First-principles data

BiSbSTe₂ (space group R3m), two-dimensional (2D) nanosheet, 2-layer-thick film; r²SCAN+D3(BJ) (remark: doubtful); valence band maximum below the vacuum level: 6.0 eV
NaCl-type SrO, (0 0 1) surface, 7.8-Å-thick slab; DFT-PBE; valence band maximum below the vacuum level: 3.6 eV
α-GeSe (space group Pnma), sheet, 1 layer; SCAN; valence band maximum below the vacuum level: 4.6 eV; vs observed: GeSe (orthorhombic layered, Pnma): ionisation energy 5.48 eV (XPS)
ordered Ge₀.₅Si₀.₅O₂ (space group P2₁2₁2), (0 1 0) surface, 7.0-Å-thick slab; DFT-PBE; valence band maximum below the vacuum level: 7.2 eV